Computed values

1. wurtzite cadmium telluride in P6_3mc: GGA-PBEsol calculated smallest valence-to-conduction band gap at the same k-point 0.659 eV; vs measured: CdTe (P63mc): band gap 1.47 eV (film, UV-Vis absorption)
2. LiRuIn2 in Fm-3m, neutral Ru vacancy, 32-atom cell: DFT-LDA density of states N(E) averaged over approximately E_F ± 0.4 eV 0.444 states/eV per atom
3. Pd5TlAs in P4/mmm: DFT-LDA density of states N(E) averaged over approximately E_F ± 0.4 eV 0.234 states/eV per atom
4. SnGeO4 in Cmmm: r²SCAN bulk modulus 230 GPa